Simulation summary

crystal; symmetry; system; method; remark; result; observed
trigonal ordered Mg0.5Zn0.5S0.75Se0.25; P3m1; +1.6% biaxial strain in the (10-10) plane; PBEsol; -; "lattice constant c 13.16 Å; density 3.354 g/cm³; mean distance to the nearest neighbour 2.391 Å; shortest distance from Zn to its first shell of neighbours 2.337 Å; longest distance from Zn to its first shell of neighbours 2.391 Å; strain normal to the (10-10) plane -1.457 %"; -
Mo6SnS8; R-3; -0.8% biaxial strain in the (10-10) plane; PBEsol; -; "lattice constant c 11.25 Å; density 5.909 g/cm³; mean distance to the nearest neighbour 2.412 Å; shortest distance from Mo to its first shell of neighbours 2.370 Å; longest distance from Mo to its first shell of neighbours 2.748 Å; strain normal to the (10-10) plane 0.972 %"; unstrained Mo6SnS8 (R-3): a = 9.164, c = 11.38 Å (diffraction)
trigonal Al2NP; P3m1; -0.75% biaxial strain in the (10-10) plane; PBE; -; "lattice constant c 5.751 Å; density 2.716 g/cm³; mean distance to the nearest neighbour 2.030 Å; shortest distance from Al to its first shell of neighbours 1.903 Å; longest distance from Al to its first shell of neighbours 2.081 Å; strain normal to the (10-10) plane 0.531 %"; -
MgZnHf2O6; R3; -; PBEsol; doubtful; lattice constant c 14.05 Å; -
tetragonal ordered Hf0.25Ti0.75O2; P-4m2; -1% biaxial strain in the (100) plane; PBEsol; -; "lattice constant c 9.695 Å; density 5.276 g/cm³; mean distance to the nearest neighbour 1.948 Å; shortest distance from Hf to its first shell of neighbours 1.982 Å; longest distance from Hf to its first shell of neighbours 2.164 Å; strain normal to the (100) plane 0.786 %"; -
rhombohedral Co7Mo3Nb2W; R3m; -0.75% biaxial strain in the (11-20) plane; PBEsol; -; "lattice constant c 25.16 Å; density 10.96 g/cm³; mean distance to the nearest neighbour 2.450 Å; shortest distance from Co to its first shell of neighbours 2.337 Å; longest distance from Co to its first shell of neighbours 2.849 Å; strain normal to the (11-20) plane 0.557 %"; -
tetragonal TlZnFeCr; P4mm; -; PBE; "not the ground state; doubtful"; lattice constant c 6.057 Å; -
tetragonal Ta2Si; I4/mcm; -1.5% biaxial strain in the (100) plane; PBEsol; -; "lattice constant c 4.962 Å; density 13.85 g/cm³; mean distance to the nearest neighbour 2.567 Å; shortest distance from Si to its first shell of neighbours 2.481 Å; longest distance from Si to its first shell of neighbours 2.616 Å; strain normal to the (100) plane 1.455 %"; "unstrained Ta2Si (Al2Cu type, I4/mcm): density 13.56 g/cm³; unstrained Ta2Si (tetragonal, I4/mcm): c = 5.039 Å"
HfNbO4; I41/amd; -0.75% biaxial strain in the (100) plane; PBE; -; "lattice constant c 10.03 Å; density 8.804 g/cm³; mean distance to the nearest neighbour 2.169 Å; shortest distance from Hf to its first shell of neighbours 2.180 Å; longest distance from Hf to its first shell of neighbours 2.182 Å; strain normal to the (100) plane 0.453 %"; -
GeSi3O8; P3; -1% biaxial strain in the (10-10) plane; PBE; -; "lattice constant c 8.756 Å; density 2.397 g/cm³; mean distance to the nearest neighbour 1.638 Å; shortest distance from O to its first shell of neighbours 1.616 Å; longest distance from O to its first shell of neighbours 1.763 Å; strain normal to the (10-10) plane 0.443 %"; -
CuPt-ordered Ga2PAs; R3m; +2% uniaxial strain along [11-20]; PBE; -; "lattice constant c 19.43 Å; density 4.527 g/cm³; mean distance to the nearest neighbour 2.412 Å; shortest distance from As to its first shell of neighbours 2.456 Å; longest distance from As to its first shell of neighbours 2.485 Å; mean transverse strain -0.428 %"; -
NiAs-type SnAu; -; +2% biaxial strain in the (10-10) plane; r²SCAN; -; "lattice constant c 5.712 Å; density 11.26 g/cm³; mean distance to the nearest neighbour 2.867 Å; shortest distance from Sn to its first shell of neighbours 2.878 Å; longest distance from Sn to its first shell of neighbours 2.889 Å; strain normal to the (10-10) plane -2.861 %"; "unstrained SnAu (NiAs type, P63/mmc): density 11.6 g/cm³; unstrained SnAu (δ, P63/mmc): a = 4.323, c = 5.517 Å"
HfTiZr2O8; I-42m; +2% biaxial strain in the (100) plane; PBEsol; -; "lattice constant c 10.55 Å; density 6.679 g/cm³; mean distance to the nearest neighbour 1.979 Å; shortest distance from Ti to its first shell of neighbours 1.856 Å; longest distance from Ti to its first shell of neighbours 1.856 Å; strain normal to the (100) plane -1.294 %"; -
tetragonal AgO4I; I-42m; +2% biaxial strain in the (001) plane; PBE+D3(BJ); doubtful; "lattice constant c 6.944 Å; mean distance to the nearest neighbour 1.922 Å; shortest distance from I to its first shell of neighbours 1.808 Å; longest distance from I to its first shell of neighbours 1.808 Å"; -
CoGa3; P42/mnm; -2% uniaxial strain along [100]; PBE; -; "lattice constant c 6.539 Å; density 7.034 g/cm³; mean distance to the nearest neighbour 2.366 Å; shortest distance from Ga to its first shell of neighbours 2.345 Å; longest distance from Ga to its first shell of neighbours 2.908 Å; mean transverse strain 0.593 %"; unstrained CoGa3 (CoGa3 type, tP16, P42/mnm): a = 6.26, c = 6.48 Å
In2GaScN4; I-4; +0.8% biaxial strain in the (100) plane; PBEsol; -; "lattice constant c 9.752 Å; density 5.886 g/cm³; mean distance to the nearest neighbour 2.031 Å; shortest distance from In to its first shell of neighbours 2.159 Å; longest distance from In to its first shell of neighbours 2.173 Å; strain normal to the (100) plane -1.109 %"; -
rhombohedral NbCu3Se3S; R3m; +1% biaxial strain in the (11-20) plane; r²SCAN; -; "lattice constant c 9.980 Å; density 5.106 g/cm³; mean distance to the nearest neighbour 2.367 Å; shortest distance from Cu to its first shell of neighbours 2.322 Å; longest distance from Cu to its first shell of neighbours 2.487 Å; strain normal to the (11-20) plane -0.615 %"; -
trigonal Cd6S5Se; P3m1; +0.8% biaxial strain in the (10-10) plane; PBEsol; -; "lattice constant c 20.43 Å; density 4.993 g/cm³; mean distance to the nearest neighbour 2.534 Å; shortest distance from S to its first shell of neighbours 2.523 Å; longest distance from S to its first shell of neighbours 2.533 Å; strain normal to the (10-10) plane -0.901 %"; -
rhombohedral ordered HgSe0.5Te0.5; R3m; +1% biaxial strain in the (10-10) plane; PBEsol; -; "lattice constant c 22.12 Å; density 7.909 g/cm³; mean distance to the nearest neighbour 2.701 Å; shortest distance from Se to its first shell of neighbours 2.654 Å; longest distance from Se to its first shell of neighbours 2.714 Å; strain normal to the (10-10) plane -1.156 %"; -
hexagonal Ba2CsAsCl2; P-6m2; +1.5% uniaxial strain along [11-20]; PBE; -; "lattice constant c 12.61 Å; density 3.837 g/cm³; mean distance to the nearest neighbour 3.378 Å; shortest distance from Cs to its first shell of neighbours 3.509 Å; longest distance from Cs to its first shell of neighbours 3.511 Å; mean transverse strain -0.423 %"; -
tetragonal SnPb2S2Se; I4mm; +1% uniaxial strain along [100]; PBEsol; -; "lattice constant c 17.74 Å; density 7.178 g/cm³; mean distance to the nearest neighbour 2.890 Å; shortest distance from Se to its first shell of neighbours 2.970 Å; longest distance from Se to its first shell of neighbours 3.052 Å; mean transverse strain -0.322 %"; -
tetragonal NiCoFe2; P4mm; -0.75% uniaxial strain along [100]; PBEsol; -; "lattice constant c 21.12 Å; density 8.864 g/cm³; mean distance to the nearest neighbour 2.464 Å; shortest distance from Fe to its first shell of neighbours 2.464 Å; longest distance from Fe to its first shell of neighbours 2.491 Å; mean transverse strain 0.192 %"; -
tetragonal FeMnGe4; I422; +1% biaxial strain in the (100) plane; PBEsol; -; "lattice constant c 4.952 Å; density 7.832 g/cm³; mean distance to the nearest neighbour 2.511 Å; shortest distance from Ge to its first shell of neighbours 2.529 Å; longest distance from Ge to its first shell of neighbours 3.149 Å; strain normal to the (100) plane -0.433 %"; -
hexagonal ZrSiC2; P6_3mc; -; PBEsol; doubtful; lattice constant c 10.84 Å; -
tetragonal Bi2MnY; I4/mmm; +3% biaxial strain in the (100) plane; PBE; -; "lattice constant c 21.82 Å; density 8.646 g/cm³; mean distance to the nearest neighbour 3.056 Å; shortest distance from Mn to its first shell of neighbours 2.900 Å; longest distance from Mn to its first shell of neighbours 3.650 Å; strain normal to the (100) plane -2.554 %"; -
rhombohedral Mg2PBr; R3m; -1% biaxial strain in the (11-20) plane; PBE; -; "lattice constant c 21.21 Å; density 2.365 g/cm³; mean distance to the nearest neighbour 2.502 Å; shortest distance from Mg to its first shell of neighbours 2.388 Å; longest distance from Mg to its first shell of neighbours 2.484 Å; strain normal to the (11-20) plane 0.692 %"; -
rhombohedral ordered Si0.5Sn0.5; R3m; -2.25% uniaxial strain along [11-20]; PBE; -; "lattice constant c 53.08 Å; density 4.421 g/cm³; mean distance to the nearest neighbour 2.549 Å; shortest distance from Sn to its first shell of neighbours 2.601 Å; longest distance from Sn to its first shell of neighbours 2.876 Å; mean transverse strain 0.560 %"; -
CdPbO2; P4mm; -; rev-vdW-DF2; doubtful; lattice constant c 3.926 Å; -
pre-perovskite TiPbO3; I4/m; +1% uniaxial strain along [110]; PBE; -; "lattice constant c 3.790 Å; density 6.546 g/cm³; mean distance to the nearest neighbour 1.931 Å; shortest distance from Pb to its first shell of neighbours 2.259 Å; longest distance from Pb to its first shell of neighbours 2.620 Å; mean transverse strain -0.147 %"; "unstrained TiPbO3 (P4mm): density 7.9 g/cm³ (single crystal); unstrained TiPbO3 (I4/m): a = 12.385, c = 3.82 Å (293 K, diffraction)"
Ga5AlN6; P3m1; -3.6% biaxial strain in the (10-10) plane; PBE; -; "lattice constant c 15.07 Å; density 5.778 g/cm³; mean distance to the nearest neighbour 1.917 Å; shortest distance from N to its first shell of neighbours 1.867 Å; longest distance from N to its first shell of neighbours 1.946 Å; strain normal to the (10-10) plane 2.357 %"; -
rhombohedral SnPb4S4Te; R3m; +4.5% uniaxial strain along [010]; PBEsol; -; "lattice constant c 50.76 Å; density 7.389 g/cm³; mean distance to the nearest neighbour 2.934 Å; shortest distance from S to its first shell of neighbours 2.833 Å; longest distance from S to its first shell of neighbours 2.998 Å; mean transverse strain -1.514 %"; -
rhombohedral LaRbS2; R-3m; +2.4% biaxial strain in the (10-10) plane; r²SCAN; -; "lattice constant c 23.52 Å; density 3.753 g/cm³; mean distance to the nearest neighbour 3.046 Å; shortest distance from La to its first shell of neighbours 2.916 Å; longest distance from La to its first shell of neighbours 2.951 Å; strain normal to the (10-10) plane -1.494 %"; unstrained LaRbS2 (R-3m): a = 4.292, c = 22.89 Å (Guinier powder diffraction)